Simulation summary

Compound, Symmetry, Case, lab value, Functional, Result
gamma-H4NBr, P4/nmm, +1.5% uniaxial strain along [100], -, PET-OMAD-S+D3(BJ) (machine-learned potential), lowest optical phonon at the zone centre (negative if imaginary) 65.97 cm⁻¹
Zn3Pt2Sc, P6/mmm, ε_biax = -0.5% in the (0001) plane, -, HISS, computed band gap 0.00 eV
Mg5SSe4, Immm, -, -, GW (G0W0@r2SCAN), computed smallest direct gap 3.146 eV
ZnTe, P63mc, -, ZnTe (F-43m): volume = 28.22 Å³/atom (diffraction), Stillinger-Weber (force field), volume 28.4 Å³ per atom